First-principles data

Ba2LuPO6 [Fm-3m] by SevenNet-l3i5+D3(BJ) (machine-learned potential) → lowest zone-centre optic mode frequency (negative when imaginary) 121.9 1/cm
La2InFeO6 [R-3] by r2SCAN (remark: not the ground state) → cell volume per atom 13 Å3/atom
ScNb2Si2 [P4/mbm] by optB88-vdW → near-Fermi-level density of states (DOS, window half-width ≈ 0.2 eV) 0.508 states/eV per atom
NiCuP2 [P-3m1] by HSE06 → cell volume per atom 13 Å3/atom
Cd5Se4Te [R3m] by HSE06 → computed lowest direct band-gap energy E_dir 0.873 eV; vs measured: CdSe0.8Te0.2 (alloy, P63mc): band gap 1.56 eV (film, optical absorption)
gamma-Ge3N4 [Fd-3m], +2% uniaxial strain along [001], other dimensions held by HSE06 → lowest zone-centre optic mode frequency (negative when imaginary) 148.8 1/cm
WTiMo2Te8 [Pmm2] by vdW-DF-cx (remark: doubtful: the cell's symmetry or starting geometry may have kept it from a lower structure) → near-Fermi-level density of states (DOS, window half-width ≈ 0.4 eV) 0.489 states/eV per atom
Li2MgZnN2 [R3m] by WC → hole effective mass m_h* harmonically averaged over directions 0.460 m_e
HfV3Si2C6 [P3m1] by HSE06 → computed electronic band gap 0.0 eV
Cd4BeTe5 [R3m], +1% uniaxial strain along [0001] by PBEsol → lowest zone-centre optic mode frequency (negative when imaginary) 21.96 1/cm
Hf3PtS7Te [R3m] by r2SCAN → effective mass of electrons 0.50 m_e
SrMgTi2O6 [Fm-3m] by RPA@r²SCAN → formation energy -3.0 eV/atom
Ca4RuIr3Ga2Si2 [Fmm2] by r2SCAN → average distance between Ru and its 4 nearest neighbours 2.444 Å
BeCdSSe [Pmm2] by PBEsol → polycrystalline transverse sound velocity 2.488 km s⁻¹, Θ_D (elastic) 303.3 K
FeCo4Ge3 [P4/mmm] by r2SCAN → net magnetization 1.0 Bohr magnetons per atom
In4AsN2P [Cm] by r2SCAN → cell volume per atom 21 Å3/atom
BaPdBi2O6 [R3] by SevenNet-l3i5 (machine-learned potential) (remark: without LO-TO splitting) → highest phonon wavenumber at q = 0 (without LO–TO splitting) 508 1/cm
AgAl4 [I4/m] by vdW-DF2 → near-Fermi-level density of states (DOS, window half-width ≈ 0.2 eV) 0.340 states/eV per atom
kesterite-type Cu2ZnSnS4 by B1WC → computed electronic band gap 1.2 eV
MnFe3 [Pm-3m] by r²SCAN+rVV10 → cell volume per atom 13 Å3/atom
YTeBr [Pmmn], +2% biaxial strain in the (001) plane, other dimensions held by r²SCAN+D3(BJ) → strain energy 7.610 meV/atom, mean in-plane stress σ_∥ (positive = tensile) 1.675 GPa
half-Heusler NbFeBi by PET-OMat-S+D3(BJ) (machine-learned potential) → v_L (polycrystal) 4.764 km s⁻¹, polycrystalline transverse sound velocity 2.536 km s⁻¹, Θ_D (elastic) 320.4 K
Zn2Cd3Te5 [I-4m2] by PBEsol → Θ_D (elastic) 181.3 K
Ta3TiN2 [P3m1] by PBEsol → basal-plane resistivity scaling figure of merit (ρ_0λ) 11.99 10⁻¹⁶ Ω m², product of resistivity and electron mean free path along the c direction 9.046 10⁻¹⁶ Ω m², Poisson's ratio (Hill) 0.296, v_L (polycrystal) 5.696 km s⁻¹, polycrystalline transverse sound velocity 3.066 km s⁻¹, Θ_D (elastic) 434.5 K